First-principles data

[GGA-PBEsol] AsNbNi [P-62m]: volume = 13.9 Å³ per atom
[Stillinger-Weber (force field)] CdHg3Te2Se2 [C2]: volume = 30.8 Å³ per atom
[r²SCAN+rVV10] kagome-staircase Ni3O8V2: volume = 10.4 Å³ per atom [experimental value: volume = 10.65 Å³/atom (diffraction)]
[r²SCAN+rVV10] Ge2Ir [Pnnm]: volume = 17.0 Å³ per atom
[GFN1-xTB (tight binding)] SnSi6C [P-42m], +1.2% biaxial strain in the (001) plane: volume = 19.9 Å³ per atom
[optB88-vdW] LaNiAl [P4/nmm]: volume = 19.9 Å³ per atom
[r²SCAN] Rb2SeSO5 [P1]: volume = 21.0 Å³ per atom
[LDA] BaLi2P2Sr [Imm2]: volume = 22.6 Å³ per atom
[GGA-PBEsol] ordered Ga2Te0.5Se2.5 [P1]: volume = 25.3 Å³ per atom
[EAM (force field)] Au3Ag [Cmmm]: volume = 16.8 Å³ per atom
[PET-OMat-S+D3(BJ) (machine-learned potential)] Ga3SeS2 [P-1]: volume = 22.6 Å³ per atom
[HISS] CdPbSe4Sn2 [P2/m], under uniaxial strain of +1.5% in the [100] direction: volume = 26.6 Å³ per atom